DFT results

cubic Cd$_{3}$GeN [Pm$\bar{3}$m] | r2SCAN | volume per atom: 18.9 Å³/atom
rhombohedral CdSnO$_{3}$ [R3c] | r2SCAN | volume per atom: 12.4 Å³/atom
tetragonal Sr$_{4}$Sc$_{4}$In$_{3}$Ga [I4mm], -1% uniaxial deformation along [110] | PET-OMat-S (machine-learned potential) | volume per atom: 31.5 Å³/atom
KNa2P [Pmmn], -0.75% biaxial strain in the (001) plane | PET-OMAD-S (machine-learned potential) | volume per atom: 27.5 Å³/atom
Föppl-structure LiO, (10$\bar{1}$0)-plane biaxial strain: +1.6% | PET-MAD-S 1.6 (machine-learned potential) | volume per atom: 8.1 Å³/atom; vs experimental value: unstrained LiO (P63/mmc): volume 8.37 Å³/atom (diffraction)
RuTe5 [Cmmm], at 1.5 GPa | LDA | volume per atom: 27.0 Å³/atom
tetragonal CuIn$_{2}$PS$_{2}$ [I$\bar{4}$m2] | PET-OMat-S (machine-learned potential) | volume per atom: 23.2 Å³/atom
tau-MnAl, (110)-plane biaxial strain: -2.4% | rev-vdW-DF2 | volume per atom: 12.6 Å³/atom
W4S3Se5 [P3m1], -1.2% biaxial strain in the (0001) plane | GFN1-xTB (tight binding) (remark: doubtful: it relaxed to a cell whose proportions differ from the given one's by over 8%) | volume per atom: 17.7 Å³/atom
hexagonal LaCu$_{2}$Al [P6$_{3}$/mmc] | PBEsol | volume per atom: 19.2 Å³/atom
MgRuPd2 [P4/mmm] | r2SCAN | volume per atom: 14.8 Å³/atom
monoclinic SrCu$_{2}$SiSe$_{2}$Te$_{2}$ [C2] | HSE06 | volume per atom: 26.3 Å³/atom
cubic GaSbO$_{4}$ [F$\bar{4}$3m] | MACE-MPA-0 (machine-learned potential) | volume per atom: 26.3 Å³/atom
monoclinic InAl$_{4}$Sb$_{4}$As [Cm] | r2SCAN | volume per atom: 29.0 Å³/atom
hcp Mg [P63/mmc], -1.2% uniaxial strain along [11-20] | r²SCAN+D3(BJ) | volume per atom: 21.7 Å³/atom; vs experimental value: unstrained Mg (P63/mmc): volume 23.79 Å³/atom (diffraction)
hexagonal YRuGa [P$\bar{6}$2m] | r²SCAN+SOC | volume per atom: 18.5 Å³/atom
monoclinic Li$_{2}$Ga$_{2}$SeTe$_{3}$ [C2] | SevenNet-l3i5 (machine-learned potential) | volume per atom: 29.1 Å³/atom
hexagonal ordered In$_{0.25}$Al$_{0.75}$Se [P6$_{3}$mc] | PET-MAD-S 1.6+D3(BJ) (machine-learned potential) | volume per atom: 25.8 Å³/atom
tetragonal Hf$_{2}$PtPd [P4/mmm] | PBEsol | volume per atom: 17.8 Å³/atom
rhombohedral In$_{3}$Al$_{2}$P$_{3}$As$_{2}$ [R3m], at 1.5 gigapascals | PBEsol | volume per atom: 23.8 Å³/atom
orthorhombic V$_{5}$Pd [Cmmm] | HSE06 | volume per atom: 13.2 Å³/atom
rhombohedral RhAl$_{3}$S$_{6}$ [R$\bar{3}$] | r2SCAN | volume per atom: 17.5 Å³/atom
tetragonal ZrAg$_{2}$ [I4/mmm] | HSE06 | volume per atom: 18.9 Å³/atom
cubic Nb$_{6}$RuIr [Pm$\bar{3}$] | OFR2 | volume per atom: 16.8 Å³/atom